DFT (r2SCAN) gives orthorhombic ordered Mg<sub>0.5</sub>Zn<sub>0.5</sub>O [#26] a lattice constant a of 3.260 Å, a lattice constant b of 11.25 Å and a lattice constant c of 5.153 Å.
DFT (r2SCAN) predicts that the (11-20) rhombohedral HgCd<sub>2</sub>O<sub>3</sub> surface [#166] (5.1 Å film) has an ionization potential of 5.25 eV.
DFT-LDA gives rhombohedral Ti<sub>3</sub>Al<sub>4</sub>O<sub>12</sub> [#148] a theoretical band gap of 2.58 eV.
DFT-LDA predicts that a neutral molybdenum vacancy defect (VMo) in hexagonal Ni<sub>3</sub>Mo [#194] (24-atom cell, Ni-rich) (remark: doubtful: it includes the strain energy of another functional's geometry) has a defect formation energy of 1.30 eV.
r2SCAN+D3(BJ)+SOC gives the (100) orthorhombic ordered Cd<sub>0.5</sub>Zn<sub>0.5</sub>S surface [#31] (7.9 Å film) (remark: doubtful: it includes the strain energy of another functional's geometry) a surface energy of 0.54 J/m².
DFT (r2SCAN) gives cadmium substituting for gallium (CdGa) in monoclinic Ga<sub>2</sub>Cu<sub>9</sub>Sc [#12] (1 in 6) a substitution energy of 0.01 eV.
DFT (r2SCAN) predicts that nitrogen substituting for oxygen (NO) (site 6 of 8) in monoclinic TiWHf<sub>2</sub>O<sub>8</sub> [#6] (1 in 16) has a largest spin moment on one atom of 0.608 μB.
DFT (PBEsol) gives a 2D form of Ni<sub>2</sub>TaTe<sub>3</sub> a work function of 4.55 eV.
DFT (r2SCAN) gives a slab cut parallel to the (010) plane of In<sub>2</sub>ZnPdPt<sub>2</sub>Hf<sub>3</sub> (about 13 Å thick ({10-10} on the underlying hexagonal axes), with Al for the outermost In) a work function of 4.20 eV.
HSEsol predicts that In2S3 [Cmc21] has a theoretical band gap of 2.23 eV. Measurements on In2S3 (I41/amd) find a band gap of 2.12 eV (powder, optical characterisation).
hybrid DFT (HSE06) predicts that the (001) monoclinic TaTiO<sub>4</sub> surface [#13] (5.0 Å film) (remark: doubtful: it includes the strain energy of another functional's geometry) has a surface energy of 1.34 J/m².
DFT (r2SCAN) predicts that a neutral vanadium vacancy defect (Va<sub>V</sub>) in orthorhombic VNb<sub>4</sub>C<sub>2</sub>N<sub>3</sub> [#38] (50-atom cell) has a mean outward shift of the defect site's first shell of neighbours of 0.186 Å and a largest shift of a host atom of 0.245 Å.
HSEsol gives a neutral native aluminum interstitial (Al<sub>i</sub>) in tetragonal AlGa<sub>2</sub>ZnBa [#119] (25-atom cell) a density of states within about 0.4 eV of the Fermi level of 0.237 states/eV per atom.
hybrid DFT (HSE06) gives the (11-20) rhombohedral Ti<sub>3</sub>VC<sub>3</sub>N surface [#160] (4.5 Å film) a theoretical band gap of 0.00 eV.
PET-OMAD-S (machine-learned potential) gives orthorhombic K<sub>5</sub>CsS<sub>6</sub> [#38] an energy of formation of -0.97 eV per atom.
HSE06+D3(BJ) gives cadmium substituting for bismuth (CdBi) in trigonal Bi<sub>2</sub>Ca<sub>2</sub>Se<sub>5</sub> [#164] (1 in 8) a theoretical widest gap near the Fermi level of 1.446 eV and a theoretical gap between filled and empty levels of 0.000 eV.